Computed values

When rock-salt CsCl [Fm-3m] is calculated with r2SCAN, the volume is 42.9 Å³ per atom. In the lab, it shows a volume of 43.24 Å³/atom (diffraction). We ran PET-OMAD-S (machine-learned potential) on Co2NiSi6 (cobalt nickel silicide) [Immm] (at 20 GPa) and found that its volume is 11.5 Å³ per atom. When layered perovskite Sr2MoO4 [I4/mmm] (at 6 GPa) is calculated with LDA, the volume is 13.0 Å³ per atom. When rocksalt lead telluride (+1% (001) biaxial strain) is calculated with LDA, the volume is 32.7 Å³ per atom. Measurements on unstrained PbTe (Fm-3m) find a volume of 33.90 Å³/atom (diffraction).